Ca2HgPb (Fm-3m), on the lattice of Ca2HgGe by GGA-PBEsol → lowest optical phonon at the zone centre (negative if imaginary) 66.47 cm⁻¹
alpha-HgS, +0.75% shear strain between [0001] and [1-100] by HSE06+D3 → lowest optical phonon at the zone centre (negative if imaginary) 32.56 cm⁻¹
Sc2InN3 (P-3m1), at 4 GPa by r²SCAN → lowest optical phonon at the zone centre (negative if imaginary) 130.7 cm⁻¹, mean lattice thermal conductivity at 300 K 16.77 W/(m K), lattice thermal conductivity across the c axis at 300 K 18.60 W/(m K), lattice thermal conductivity along the c axis at 300 K 13.13 W/(m K), mean lattice thermal conductivity at 300 K with a single isotope of each element 16.80 W/(m K)
BP (R-3m) by GGA-PBEsol → lowest optical phonon at the zone centre (negative if imaginary) 196.1 cm⁻¹, mean lattice thermal conductivity at 300 K 362.8 W/(m K), lattice thermal conductivity across the c axis at 300 K 389.9 W/(m K), lattice thermal conductivity along the c axis at 300 K 308.8 W/(m K), mean lattice thermal conductivity at 300 K with a single isotope of each element 397.6 W/(m K); vs measured: BP (F-43m): thermal conductivity = 350 W/(m K) (300 K); BP (zincblende, F-43m): thermal conductivity = 4.6 W/(cm K), or 460 W/(m K)
InAl3P2SbAs (Amm2), at 6 GPa by SG4 → lowest optical phonon at the zone centre (negative if imaginary) -41.55 cm⁻¹
GeCu2O4 (Fddd), -1% biaxial strain in the (110) plane by r²SCAN → lowest optical phonon at the zone centre (negative if imaginary) 109.9 cm⁻¹
Ba4SiGeO8 (Pmn2_1) by GGA-PBEsol → lowest optical phonon at the zone centre (negative if imaginary) 23.50 cm⁻¹
AgAlS2 (Pna21) by r2SCAN+D4 → lowest optical phonon at the zone centre (negative if imaginary) 35.95 cm⁻¹, mean electronic relative permittivity 5.250, long-wavelength refractive index (mean over directions) 2.291; vs measured: AgAlS2 (chalcopyrite, I-42d): refractive index = 2.3
Zr3Sn (P6_3/mmc) by GGA-PBEsol → lowest optical phonon at the zone centre (negative if imaginary) 46.89 cm⁻¹
L12 Ni3Co, +0.8% biaxial strain in the (001) plane by PET-OMat-S (machine-learned potential) → lowest optical phonon at the zone centre (negative if imaginary) 192.0 cm⁻¹
Al5P2As3 (I-4m2) by GFN1-xTB (tight binding) → lowest optical phonon at the zone centre (negative if imaginary) 53.68 cm⁻¹
Cu2GeSTeSe (P2_1), on the lattice of Cu2SnSTeSe by r²SCAN → lowest optical phonon at the zone centre (negative if imaginary) 51.56 cm⁻¹
Sr2TiZrO6 (C2/m) by rigid-ion Morse (force field) → lowest optical phonon at the zone centre (negative if imaginary) 20.36 cm⁻¹
CsLiZnF6 (P312) by r²SCAN → lowest optical phonon at the zone centre (negative if imaginary) 57.18 cm⁻¹
InGaAlSb3 (P3m1) by r²SCAN → lowest optical phonon at the zone centre (negative if imaginary) 36.39 cm⁻¹, mean lattice thermal conductivity at 300 K 16.55 W/(m K), lattice thermal conductivity across the c axis at 300 K 18.10 W/(m K), lattice thermal conductivity along the c axis at 300 K 13.45 W/(m K), mean lattice thermal conductivity at 300 K with a single isotope of each element 16.77 W/(m K)
Ba2CrSbO6 (Fm-3m), +1.5% biaxial strain in the (111) plane by HSE (remark: doubtful: two programs disagree under PBEsol) → lowest optical phonon at the zone centre (negative if imaginary) 121.7 cm⁻¹